{"formula": "Ti3Al", "sg": "P63/mmc", "case": "+0.5% uniaxial strain along [0001]", "xc": "PET-OMAD-S (machine-learned potential)", "cell volume per atom [Å^3/atom]": 16.2, "measured": "unstrained Ti3Al (P63/mmc): volume 16.72 Å³/atom (300 K, diffraction)"}